Computed values

At the SevenNet-0 (machine-learned potential) level, LaBr3 [P63/mmc] shows an atomic volume of 29.4 Å3/atom. Experiment gives LaBr3 (P63/m) a volume of 30.98 Å³/atom (diffraction).
According to DFT (r2SCAN), Zn2Au [#71] has an atomic volume of 15.3 Å3/atom.
According to PET-OMat-S (machine-learned potential), PdNiMn2 [#129] (remark: not the ground state) has an atomic volume of 13.2 Å3/atom.
At the DFT (r2SCAN) level, Co6Rh3NiRu4 [#6] (remark: doubtful) shows an atomic volume of 12.5 Å3/atom.
According to DFT (PBEsol), CoNi5 [P-62m] has an atomic volume of 10.4 Å3/atom.
According to DFT (PBEsol), Pd3In2Sn3 [R-3m] (at 10 GPa) has an atomic volume of 18.2 Å3/atom.
According to DFT (PBEsol), Ba2MnZn2As2O2 [I4/mmm] (no spin) has an atomic volume of 18.3 Å3/atom.
At the DFT (PBEsol) level, Al4Hf2Y [#139] ((001)-plane biaxial strain: -1.6%) shows an atomic volume of 19.4 Å3/atom.
At the PET-OMAD-S (machine-learned potential) level, WV3CN2 [#44] ((010)-plane biaxial strain: -2.4%) shows an atomic volume of 9.4 Å3/atom.
At the DFT (PBEsol) level, anti-CdI2-type Ti2O [P-3m1] (-0.5% uniaxial strain along [0001]) shows an atomic volume of 11.9 Å3/atom.
According to r²SCAN+D3(BJ)+SOC, C7H8Se [#4] (at 0.5 gigapascals) has an atomic volume of 10.1 Å3/atom.
According to PBEsol+U, PbCu2O2 [I41/amd] has an atomic volume of 14.6 Å3/atom. When PbCu2O2 (C2/c) is measured, the volume is 15.08 Å³/atom (diffraction).
According to DFT (r2SCAN), FeAlSi2 [Cmcm] has an atomic volume of 12.8 Å3/atom.
According to rVV10, C6Cl4O2 [P21/c] has an atomic volume of 16.3 Å3/atom. In experiments on it, the volume is 17.01 Å³/atom (100 K, diffraction).
According to DFT (PBEsol), Hg3ZnS2Se2 [Cmm2] (-1% uniaxial strain along [100]) has an atomic volume of 25.4 Å3/atom.
According to DFT (PBEsol), rhombohedral KNbO3 [R3m] (-2% biaxial strain in the (10-10) plane) has an atomic volume of 12.6 Å3/atom. As measured, unstrained KNbO3 (P4mm) has a volume of 12.98 Å³/atom (diffraction).